Computed values

Task: estimate the r²SCAN result for Zn₈Si₁₈O₄₁(BO₃)₂ in #5.
Answer: average volume per atom 13.9 Å³ per atom

Q: What does HSE06 give for NaSm₃SiS₇ in #173?
A: The average volume per atom is 21.2 Å³ per atom.

Task: estimate the r²SCAN result for Fe₂Ga₃N₅ in #119.
Answer: average volume per atom 11.3 Å³ per atom

Task: estimate the r²SCAN result for TaMo₂N in #139 (no spin).
Answer: average volume per atom 13.5 Å³ per atom

Q: What does r²SCAN give for ZnV₄O₁₁ in #12?
A: The average volume per atom is 13.1 Å³ per atom.

Task: estimate the r²SCAN+rVV10 result for TlLaTeSe in F-43m.
Answer: average volume per atom 34.2 Å³ per atom

Q: What does r²SCAN give for ordered Sc₀.₂₅Al₀.₇₅N in #31?
A: The average volume per atom is 11.3 Å³ per atom.

Q: What does r²SCAN give for Pb3BiNiNb3O13 in P31?
A: The average volume per atom is 14.2 Å³ per atom.

Q: What does r²SCAN give for ZnAl2Si4P2S in R3m?
A: The average volume per atom is 20.3 Å³ per atom.

Task: estimate the r²SCAN result for Ir₃AlBi₂ in #189.
Answer: average volume per atom 20.5 Å³ per atom

Q: What does r²SCAN give for Cs₄CaP in #129?
A: The average volume per atom is 70.8 Å³ per atom.

Q: What does r²SCAN+rVV10 give for Ag₂Mg₅Cd₃I₁₈ in #5?
A: The average volume per atom is 34.7 Å³ per atom.

Q: What does r²SCAN give for SrSbO₃ in #14?
A: The average volume per atom is 14.3 Å³ per atom.

Q: What does r²SCAN give for BeS₂ in #205?
A: The average volume per atom is 14.2 Å³ per atom.

Task: estimate the r²SCAN result for Ti₈C₃N₄ in #12.
Answer: average volume per atom 10.4 Å³ per atom

Q: What does r²SCAN+rVV10 give for Ca₂Al₃ in #63?
A: The average volume per atom is 24.3 Å³ per atom.

Task: estimate the GGA-PBEsol result for Nb₂Tc₂C₃ in #12.
Answer: average volume per atom 11.7 Å³ per atom

Q: What does r²SCAN give for Mn₂Si in #129?
A: The average volume per atom is 13.7 Å³ per atom.

Q: What does HSE06 give for LaYGa₂O₆ in #26?
A: The average volume per atom is 11.4 Å³ per atom.

Q: What does LDA give for Ba₂ScPaO₆ in #12?
A: The average volume per atom is 14.9 Å³ per atom.

Q: What does r²SCAN give for gamma-Ni₂SiO₄?
A: The average volume per atom is 9.3 Å³ per atom.
In experiments on it, the volume is 9.30 Å³/atom (293 K, diffraction).

Q: What does r²SCAN give for SrHg₃Ti₄O₁₂ in #148?
A: The average volume per atom is 11.6 Å³ per atom.

Task: estimate the r²SCAN result for Si₃As₄ in #12.
Answer: average volume per atom 26.2 Å³ per atom

Task: estimate the r²SCAN result for Li2CdSiTe4 in I-4.
Answer: average volume per atom 31.1 Å³ per atom

Q: What does r²SCAN+rVV10 give for BaCa₂P₂ in #164?
A: The average volume per atom is 30.5 Å³ per atom.

Q: What does r²SCAN give for In2O3 in C2/m (no spin)?
A: The average volume per atom is 13.2 Å³ per atom.
Experimentally, In2O3 (R-3c) has a volume of 12.61 Å³/atom (diffraction).

Q: What does r²SCAN give for Sr2LaNbN4 in P-421c?
A: The average volume per atom is 17.3 Å³ per atom.

Task: estimate the r²SCAN+rVV10 result for NaSbTe₂ in #227.
Answer: average volume per atom 30.9 Å³ per atom

Task: estimate the r²SCAN result for V₃GeC in #63.
Answer: average volume per atom 11.9 Å³ per atom

Q: What does r²SCAN give for Fe₃PdAs₈ in #10?
A: The average volume per atom is 16.1 Å³ per atom.

Task: estimate the r²SCANh result for spinel Zr₃N₄.
Answer: average volume per atom 13.6 Å³ per atom
As measured, Zr3N4 (I-43d) has a volume of 10.94 Å³/atom (diffraction).

Task: estimate the r²SCAN result for Fe₂Si₃ in #116.
Answer: average volume per atom 11.7 Å³ per atom